Computed values

DFT-PBE predicts that the (110) surface plane of Cu₄OSe in P4̄3m, No. 215 (13.2 Å film) has an E_vac − E_CBM of 4.7 eV.
When GaS (P63/mmc) is measured, the ionisation energy is 6.5 eV. PBE+D3 gives a sheet of GaS in R-3m (3 layers) a valence band maximum below the vacuum level of 5.8 eV.
DFT (LDA) predicts that Se_S[0] (next to 2 Hf and 1 Ti) in ordered Hf₀.₅Ti₀.₅SSe in Pm, No. 6 (24-atom cell, from the pure elements) (remark: doubtful: it includes the strain energy of another functional's geometry) has a formation enthalpy of 0.6 eV.
rev-vdW-DF2 gives the (001) surface plane of AuSn₂ in I4/mmm, No. 139 (19.4 Å film) a workfunction of 4.3 eV.
DFT (r2SCAN) gives the (10-10) surface of TaCr2 in P63/mmc (8.4 Å film) (remark: doubtful: it includes the strain energy of another functional's geometry) a surface energy per unit area of 3.4 J m⁻².
DFT-PBE predicts that a nanosheet of antimony(III) telluride has an E_vac − E_CBM of 4.2 eV.
DFT-PBEsol gives Oᵢ[0] in InGa₂Al₃N₆ in Cm, No. 8 (36-atom cell, from the pure elements) a formation enthalpy of 1.1 eV.
Experiment gives Ga0.6Al0.4N (alloy, wurtzite, P63mc) a band gap of 4.22 eV (film, 295 K, optical transmission). DFT (r2SCAN) predicts that ordered Ga₀.₆Al₀.₄N in Cm, No. 8 has a calculated maximum gap around the Fermi energy of 3.063 eV and a calculated energy separation between the highest filled and lowest empty states of 3.063 eV.
revTPSS predicts that the (110) surface plane of SnHfO₄ in I4₁md, No. 109 (9.7 Å film) has a valence band maximum below the vacuum level of 7.8 eV.
DFT (r2SCAN) gives the (10-11) surface of hcp Re in P63/mmc (10.5 Å film) (remark: doubtful: it includes the strain energy of another functional's geometry) a surface energy per unit area of 3.5 J m⁻².
HSE06@PBE predicts that a sheet of Re3S4Cl in P-1 (2 layers) has a valence band maximum below the vacuum level of 7.1 eV.
revPBE gives the (100) surface plane of tetragonal rutile vanadium dioxide (11.5 Å film) a net magnetization of 0.3 μB/atom.